[TM] beta-SrSi2 (I4_1/amd): enthalpy of formation = -0.46 eV/atom; vs experiment: formation enthalpy = -120.9 kJ/mol (298 K, Knudsen effusion mass spectrometry and weight loss)
[HSE06] AlB4N5 (I-4m2), -1.5% equibiaxial strain in (100): calculated Eg^dir = 4.884 eV, E(ε) − E(0) = 9.024 meV atom⁻¹, mean in-plane normal stress in the tension-positive convention = -14.66 GPa
[PET-OMat-S (machine-learned potential)] HfPdAu (I4mm): lowest optical phonon frequency at Γ (imaginary shown as negative) = 113.2 cm-1
[r2SCAN] Mg2GeO4 (Fd-3m): mean atomic volume = 10.0 Å³ per atom; vs experiment: volume = 10.01 Å³/atom (diffraction)
[r²SCAN+rVV10] Ta2GaC MAX phase (P6_3/mmc): near-Fermi-level density of states (DOS, window half-width ≈ 0.2 eV) = 0.357 states/eV per atom
[HSE06+D3] C14H12F4I2N2 (P2_1/c) (remark: doubtful: two programs disagree under rVV10): harmonic mean of the directional hole effective masses = 3.025 m0
[MS-PBEl] Hf3Pt2NiAl3 (P-62m), [0001] axis strained uniaxially by +1.6% (remark: doubtful: the k-mesh, or the interpolation on it, may be too coarse): uniaxial stress (tension positive) = 0.762 GPa
[r2SCAN] ordered Sn0.6Si0.4 (R-3m), pressurized to 1.5 GPa: near-Fermi-level density of states (DOS, window half-width ≈ 0.2 eV) = 0.029 states/eV per atom
[HSE06] Al6Si5 (R-3c), pressurized to 20 GPa: relative volume change = -15.78 %
[r²SCAN+rVV10] Sr2TeCl2 (P-3m1): enthalpy of formation = -2.55 eV/atom
[r2SCAN] TaW3Mo4Ru4Pt4 (Immm), -1.5% biaxial strain in the (001) plane: calculated band gap Eg = 0.00 eV
[PBEsol] InSe (I4/mmm), -3% biaxial (110) strain at constant perpendicular cell length: near-Fermi-level density of states (DOS, window half-width ≈ 0.2 eV) = 0.139 states/eV per atom, E(ε) − E(0) = 24.32 meV atom⁻¹, mean in-plane normal stress in the tension-positive convention = -5.854 GPa
[r2SCAN] Ca2MgSe3 (Immm): mean atomic volume = 24.3 Å³ per atom
[PBEsol] Au7Cu2In2 (Immm), on the lattice of Au7Ag2In2: near-Fermi-level density of states (DOS, window half-width ≈ 0.4 eV) = 0.322 states/eV per atom
[PBEsol] NiIn4 (Im-3m) (remark: doubtful): near-Fermi-level density of states (DOS, window half-width ≈ 0.2 eV) = 0.538 states/eV per atom
[GFN1-xTB (tight binding)] 1T-NbSe2, [1-100] axis strained uniaxially by +2.4%: near-Fermi-level density of states (DOS, window half-width ≈ 0.2 eV) = 1.217 states/eV per atom, average Fermi velocity = 2.029 10⁵ m/s, E(ε) − E(0) = 1.461 meV atom⁻¹, uniaxial stress (tension positive) = 1.091 GPa
[PBEsol] Ag2CdSnTe4 (I-42m), uniaxial [001] strain of +2%, laterally clamped: power reflection coefficient at 589 nm = 31.16 %, n(589 nm) = 3.276, optical constant k at λ = 589 nm = 0.866, n(193 nm) = 1.200, optical constant k at λ = 193 nm = 1.985
[r2SCAN] KFeSe2 (C2/c), +1.5% equibiaxial strain in (001): harmonic mean of the directional hole effective masses = 1.074 m0, maximum local spin moment = 3.383 μB, E(ε) − E(0) = 1.171 meV atom⁻¹, mean in-plane normal stress in the tension-positive convention = 0.499 GPa; vs experiment: unstrained KFeSe2 (C2/c): ordered moment = 3 μB (for Fe, moment perpendicular to chain)
[PBEsol] HgInPS (R3m): enthalpy of formation = -0.23 eV/atom
[r2SCAN] HfTiGe2O8 (I-4): optical transition energy (median) = 7.965 eV
[r2SCAN] Ca3Cu2Hg2P4 (P-3m1): VRH shear modulus G = 35.01 GPa, VRH-averaged elastic modulus E = 89.43 GPa, elastic stiffness c11 = 153.9 GPa, elastic stiffness c12 = 47.81 GPa, elastic stiffness c13 = 33.16 GPa
[HSE06] La3Sn4Ge2 (C2/m): calculated band gap Eg = 0.00 eV
[r2SCAN] NbMo2O6 (P42/mnm): mean atomic volume = 11.4 Å³ per atom
[PBEsol] LaPtPd2Ga2 (Cmmm), -1.2% equibiaxial strain in (010): near-Fermi-level density of states (DOS, window half-width ≈ 0.2 eV) = 0.454 states/eV per atom, E(ε) − E(0) = 4.429 meV atom⁻¹, mean in-plane normal stress in the tension-positive convention = -3.315 GPa